1. Cd1 Hg4 La1 (space group #123): r2SCAN meta-GGA lowest optical phonon at the zone centre (negative if imaginary) 28.93 cm⁻¹
2. magnesite (MgCO3) (space group R-3c), at 10 GPa: HSE06 hybrid DFT calculated smallest direct gap 7.568 eV
3. As1 La1 Pt1 (space group #109): HSE03 (remark: without LO-TO splitting) highest zone-center phonon frequency 233 cm⁻¹
4. MoRh (space group P21/m), on the lattice of TaRh: r2SCAN meta-GGA density of states within about 0.2 eV of the Fermi level 0.896 states/eV per atom, mean Fermi velocity 4.309 10⁵ m/s, Drude plasma energy (mean over directions) 6.049 eV, resistivity times mean free path, ρλ (mean over directions) 7.248 10⁻¹⁶ Ω m²
5. Ge2 Si5 Sn1 (space group #25), ε_biax = -1.2% in the (100) plane: PET-OMat-S (machine-learned potential) (remark: without LO-TO splitting) highest zone-center phonon frequency 466 cm⁻¹
6. Cd6 S1 Se4 Te1 (space group #156): DFT (PBEsol) lowest optical phonon at the zone centre (negative if imaginary) 19.79 cm⁻¹, mean lattice thermal conductivity at 300 K 3.865 W/(m K), lattice thermal conductivity across the c axis at 300 K 4.085 W/(m K), mean lattice thermal conductivity at 300 K with a single isotope of each element 3.924 W/(m K)
7. B19 WIr, ε_biax = +1.5% in the (100) plane: r2SCAN meta-GGA lattice constant a 4.414 Å, lattice constant b 2.808 Å, lattice constant c 4.899 Å, density 20.57 g/cm³, mean distance to the nearest neighbour 2.717 Å, shortest distance from Ir to its first shell of neighbours 2.717 Å [measured: WIr (Pmma): a = 4.452, b = 2.76, c = 4.811 Å (diffraction, on the paper's own axes)]
8. O5 Rb2 S1 Se1 (space group #1): DFT (PBEsol) bulk modulus 16 GPa
9. Sr5Se4Te (space group Immm), +1.2% uniaxial strain along [001]: DFT (PBEsol) energy relative to the unstrained cell 0.818 meV/atom, uniaxial stress, positive in tension 0.704 GPa
10. C1 Ge1 Si2 (space group #122), ε_biax = -1.5% in the (001) plane: r2SCAN meta-GGA volume 14.6 Å³ per atom
11. Au1 Cu1 Si2 Y1 (space group #119): r2SCAN meta-GGA density of states within about 0.2 eV of the Fermi level 0.197 states/eV per atom, Drude plasma energy (mean over directions) 4.652 eV, Drude plasma energy (in the basal plane) 4.811 eV, Drude plasma energy (along c) 4.316 eV, resistivity times mean free path, ρλ (mean over directions) 19.74 10⁻¹⁶ Ω m², resistivity times mean free path, ρλ (in the basal plane) 19.63 10⁻¹⁶ Ω m²
12. La1 O8 Y3 (space group #8): DFT (PBEsol) static dielectric constant 14.9
13. Ca2InNi2 (space group Immm): DFT-LDA volume 19.3 Å³ per atom
14. SnGeO4 (space group I-4m2), at 15 GPa: DFT (PBEsol) volume 11.3 Å³ per atom
15. PbCl4 (space group C2/c), at 4.5 GPa: evGW@r²SCAN calculated band gap 3.52 eV
16. Al1 I3 Na2 (space group #71): DFT (PBEsol) (remark: doubtful: it relaxed to a cell whose proportions differ from the given one's by over 8%) mean electronic relative permittivity 5.710, long-wavelength refractive index (mean over directions) 2.390
17. N6 Ta2 Ti1 V3 (space group #156): optPBE-vdW volume 9.7 Å³ per atom
18. Ba1 F6 Li1 Zn1 (space group #149): DFT (PBEsol) (remark: without LO-TO splitting) highest zone-center phonon frequency 442 cm⁻¹
19. PtAl4Sn (space group P4/mmm), on the lattice of PtAl4Ge: r²SCAN+rVV10 density of states within about 0.2 eV of the Fermi level 0.190 states/eV per atom
20. P1 Sc4 Se3 (space group #221), ε_biax = -2% in the (111) plane: HSE06 hybrid DFT (remark: doubtful) density of states within about 0.2 eV of the Fermi level 0.445 states/eV per atom
21. Ag1 Cu2 Nb1 (space group #123): DFT (PBEsol) (remark: doubtful) resistivity at 300 K 21.6 μΩ cm
22. glaserite-type K3ScV2O8: r2SCAN meta-GGA calculated band gap 3.52 eV
23. Mg2ZnO3 (space group I4/mmm), +2.4% uniaxial strain along [110], other dimensions held: HSE06 hybrid DFT calculated band gap 4.17 eV
24. Ag2 Sb1 Sn1 (space group #160): r2SCAN meta-GGA resistivity times mean free path, ρλ (in the basal plane) 15.26 10⁻¹⁶ Ω m², resistivity times mean free path, ρλ (along c) 10.54 10⁻¹⁶ Ω m²
25. Al2 Ni1 Rh1 (space group #225): RPA@r²SCAN (remark: doubtful: it includes the strain energy of another functional's geometry) formation energy -0.80 eV per atom
26. Ga2 Pt3 Sr1 (space group #191): HSE06 hybrid DFT density of states within about 0.2 eV of the Fermi level 0.224 states/eV per atom
27. Cs1 Fe2 O4 Rb3 (space group #38): BEEF-vdW largest spin moment on one atom 3.261 μB
28. Br4 Ca1 Sr1 (space group #10): rVV10 volume 34.3 Å³ per atom
29. La1 Mg1 Ni2 Si2 (space group #164): r2SCAN meta-GGA density of states within about 0.2 eV of the Fermi level 0.598 states/eV per atom, Drude plasma energy (mean over directions) 4.431 eV, Drude plasma energy (in the basal plane) 4.796 eV, Drude plasma energy (along c) 3.591 eV, resistivity times mean free path, ρλ (mean over directions) 11.99 10⁻¹⁶ Ω m², resistivity times mean free path, ρλ (in the basal plane) 10.25 10⁻¹⁶ Ω m²
30. Bi1 La1 O2 Se1 (space group #11): HSE06 hybrid DFT lattice constant a 6.840 Å, lattice constant b 4.094 Å, lattice constant c 7.856 Å, density 7.235 g/cm³, mean distance to the nearest neighbour 2.460 Å, β of the conventional cell 106.8 °
31. 15R-ZnS (space group R3m): DFT (PBEsol) calculated band gap 2.14 eV [measured: ZnS (F-43m): band gap = 3.7 eV (295 K, optical transmission)]
32. In1 S3 Sn1 (space group #162): r²SCAN+D3(BJ) lowest optical phonon at the zone centre (negative if imaginary) 56.05 cm⁻¹